When rock-salt YP is calculated with DFT (PBE), the K0 is 86 GPa.

When Cd2STe in P3m1, trigonal (+3% biaxial strain in the (0001) plane, other dimensions held) is calculated with Stillinger-Weber (force field), the total energy per atom referenced to zero strain is 18.31 meV per atom and the mean in-plane stress σ∥ (positive = tensile) is 3.242 GPa.

We ran SevenNet-0 (machine-learned potential) on Pd8Pb3Si in P-6m2 (remark: without LO-TO splitting) and found that its maximum zone-center phonon frequency (no LO-TO splitting) is 317 1/cm.

When LiInBr2I2 in P2/m (+1% biaxial strain in the (100) plane) is calculated with PBE+D4, the calculated Eg^dir is 1.687 eV.

We ran DFT (PBEsol) on SnSi7C8 in P3m1, trigonal (+2.4% biaxial strain in the (0001) plane) and found that its directional harmonic mean hole mass ⟨1/mh*⟩⁻¹ is 0.630 m0, its total energy per atom referenced to zero strain is 20.14 meV per atom and its mean in-plane stress σ∥ (positive = tensile) is 11.68 GPa.

When InAlN2 in P-6m2, hexagonal (at 4 GPa) is calculated with r2SCAN meta-GGA, the electron band mass is 0.17 m0.

When CSi2O6 in C222 is calculated with AM05, the average ε∞ is 2.585.

We ran DFT (PBE) on Sn3Ge5 in P3m1, trigonal (+0.5% biaxial strain in the (0001) plane) and found that its total energy per atom referenced to zero strain is 0.497 meV per atom and its mean in-plane stress σ∥ (positive = tensile) is 0.550 GPa.

When Lu2AgTl in Fm-3m, cubic (at 3 GPa) is calculated with DFT (PBEsol), the mean density of states in a window of roughly ±0.2 eV centred on EF is 0.711 states/eV per atom and the mean Fermi speed is 2.951 10⁵ m/s.

We ran DFT (PBE) on In2GaAlSe6 in Cm and found that its electron band mass is 0.15 m0.

When BiCuSeO in P4/nmm, tetragonal (-3% biaxial strain in the (110) plane) is calculated with DFT-LDA (remark: doubtful: the gap is so narrow that the bands may be inverted), the directional harmonic mean hole mass ⟨1/mh*⟩⁻¹ is 0.413 m0. In the lab, BiCuSeO (P4/nmm) shows a hole mass of 0.8 m_e (polycrystal, 298 K, density-of-states, undoped, single parabolic band analysis with acoustic phonon scattering, Seebeck and carrier concentration).

We ran r2SCAN meta-GGA on NbMo3N4 in P2/m, monoclinic (-1% uniaxial strain along [001]) and found that its d_max from N to its first coordination shell is 2.195 Å and its average strain perpendicular to the loading direction is 0.273 %.

When Al3Ta3N8 in P-6, hexagonal is calculated with DFT-LDA (remark: doubtful), the directional harmonic mean hole mass ⟨1/mh*⟩⁻¹ is 1.397 m0.

When Mg2GeZnO4 in P4/mmm, tetragonal is calculated with DFT (PBEsol), the volume is 10.5 Å³ per atom.

When YIn4N5 in I4/m, tetragonal (+0.75% biaxial strain in the (001) plane) is calculated with GFN1-xTB (tight binding) (remark: doubtful: the cell isn't fully relaxed), the volume is 7.6 Å³ per atom.

We ran GFN1-xTB (tight binding) on Ti4CN3 in Pm-3m, cubic and found that its volume is 9.4 Å³ per atom.

When Li9Sn4 in P63/mmc, hexagonal (+1.6% biaxial strain in the (0001) plane) is calculated with r2SCAN meta-GGA, the mean density of states in a window of roughly ±0.4 eV centred on EF is 0.219 states/eV per atom.

When SrGa2As2 in P21/c, monoclinic (-3% biaxial strain in the (001) plane) is calculated with HSE06@PBE (remark: doubtful: the k-points may have missed a band edge, or a crossing of bands), the calculated energy band gap is 1.53 eV.

When a two-dimensional (2D) nanosheet of TaReS2Se2 is calculated with PW91, the E_vac − E_CBM is 4.21 eV.

When In2Si2O7 in C2/m (-1% biaxial strain in the (001) plane) is calculated with DFT (PBEsol), the volume is 11.9 Å³ per atom. When unstrained In2Si2O7 (C2/m) is measured, the volume is 11.89 Å³/atom (300 K, diffraction).

We ran DFT (PBE) on NiAs-type MoN (+1.5% biaxial strain in the (0001) plane) and found that its out-of-plane strain normal to (0001) is -0.833 %.

When Cd2SSe in Pmn21, orthorhombic (on the lattice of Sn2SSe) is calculated with r2SCAN+rVV10, the lowest ω_opt(Γ) (< 0 if imaginary) is 26.10 1/cm.

We ran DFT-LDA on SnMoS4 in P2/m, monoclinic (on the lattice of SnMoSe4) (remark: doubtful) and found that its mean density of states in a window of roughly ±0.2 eV centred on EF is 0.392 states/eV per atom.

We ran PBE+U on Cs4Fe3NiF12 in Im-3m, cubic and found that its magnetic moment is 0.50 μB/atom.